Calculated properties

| formula | space group | system | expt. | functional | remark | result |
|---|---|---|---|---|---|---|
| rhombohedral sodium terbium sulfide (NaTbS2) | #166 | - | - | PBEsol+SOC | - | highest spin moment of any atom 5.712 μ_B; largest orbital moment magnitude on any atom 1.304 μ_B |
| cubic iron niobium fluoride (FeNbF6) | #225 | at 1.5 gigapascals | - | r2SCAN | - | highest spin moment of any atom 3.693 μ_B |
| α-manganous sulfate | - | (001) plane strained biaxially by -3.6%, remaining dimensions unchanged | MnSO4 (Cmcm): ordered moment = 4.8 μB (for Mn, at 4.2 K, by neutron diffraction, on a polycrystal) | optB86b-vdW | - | highest spin moment of any atom 4.521 μ_B |
| Sc3CoPt2 | P4/mmm | at 12 GPa | - | LDA | doubtful | highest spin moment of any atom 0.072 μ_B |
| orthorhombic Hf4Fe4Cu2Rh2AlIn3 | #42 | +1% (001) biaxial strain | - | HSE06 | doubtful | highest spin moment of any atom 2.764 μ_B |
| orthorhombic Co2PdSiO4 | #42 | +1.5% (001) biaxial strain | - | mBEEF | - | highest spin moment of any atom 2.527 μ_B; total energy per atom referenced to zero strain 1.881 meV/atom; mean biaxial stress (tension positive) 2.193 GPa |
| tetragonal U-Mn-Sn compound UMn2Sn2 | #139 | - | - | PBEsol+SOC | not the ground state | highest spin moment of any atom 2.479 μ_B; largest orbital moment magnitude on any atom 2.801 μ_B |
| tetragonal Ti-Fe-Ga compound TiFe2Ga | #123 | - | - | HSE06 | doubtful | highest spin moment of any atom 2.292 μ_B |
| L10 PtMn | - | +2% (100) biaxial strain | unstrained PtMn (P4/mmm): ordered moment = 4.3 μB (for Mn, atomically ordered) | AM05 | - | highest spin moment of any atom 3.489 μ_B |
| trigonal Ag2CrS2F | #164 | moments aligned ↑↑↓↓ | - | WC+U | - | highest spin moment of any atom 2.918 μ_B; ΔE relative to the FM-initialised state 36.91 meV per Cr atom |
| monoclinic barium copper chromium fluoride (BaCuCrF6) | #5 | - | - | r2SCAN | - | highest spin moment of any atom 2.882 μ_B; median photon energy of the optical transitions 8.830 eV |
| orthorhombic magnesium vanadium oxide (Mg3VO4) | #65 | - | - | WC | - | highest spin moment of any atom 2.222 μ_B |
| trigonal barium hafnium manganese oxide (Ba3HfMn2O9) | #156 | - | - | TASK | - | highest spin moment of any atom 3.063 μ_B |
| orthorhombic vanadium tin oxide (VSnO4) | #31 | - | - | r2SCAN | - | highest spin moment of any atom 0.894 μ_B |
| monoclinic C14H24CoN2O15P4 | #15 | - | - | TASK | - | highest spin moment of any atom 2.762 μ_B |
| monoclinic strontium manganese tungsten oxide (Sr2MnWO6) | #14 | (100) plane strained biaxially by +2.4%, remaining dimensions unchanged | unstrained Sr2MnWO6 (P21/c): ordered moment = 4.54 μB (for Mn, 2.4 K, neutron powder diffraction) | PBEsol | not the ground state | highest spin moment of any atom 4.219 μ_B; total energy per atom referenced to zero strain 13.05 meV/atom; mean biaxial stress (tension positive) 6.598 GPa |
| rhombohedral SrBiFeNbO6 | #146 | (0001) plane strained biaxially by -2.25%, remaining dimensions unchanged | - | mBEEF | - | highest spin moment of any atom 3.637 μ_B; total energy per atom referenced to zero strain 12.88 meV/atom; mean biaxial stress (tension positive) -6.476 GPa |
| rhombohedral bismuth vanadium chloride (BiVCl6) | #148 | - | - | r2SCAN | - | highest spin moment of any atom 1.860 μ_B |
| rhombohedral holmium thallium selenide (HoTlSe2) | #166 | - | - | r2SCAN | - | highest spin moment of any atom 3.836 μ_B |
| Ni2GeO4 | Fd-3m | at 7.5 GPa | Ni2GeO4 (cubic, Fd-3m) at ambient pressure: ordered moment = 2.2 μB (for Ni, 4.2 K) | PBEsol+SOC | - | highest spin moment of any atom 1.539 μ_B; largest orbital moment magnitude on any atom 0.138 μ_B |
| tetragonal HgFeC4N4S4 | #82 | - | - | r2SCAN | - | highest spin moment of any atom 3.538 μ_B |
| cubic perovskite TlNiF3 | - | +1% (110) biaxial strain | - | HSE06 | - | highest spin moment of any atom 1.802 μ_B; total energy per atom referenced to zero strain 1.195 meV/atom; mean biaxial stress (tension positive) 1.349 GPa |
| triclinic C14H22CuN4 | #2 | at 0.5 gigapascals | - | PBEsol+SOC | - | highest spin moment of any atom 0.518 μ_B; largest orbital moment magnitude on any atom 0.023 μ_B |
| CrAlF6 | P4/mmm | spins parallel | - | PBEsol | - | highest spin moment of any atom 2.294 μ_B |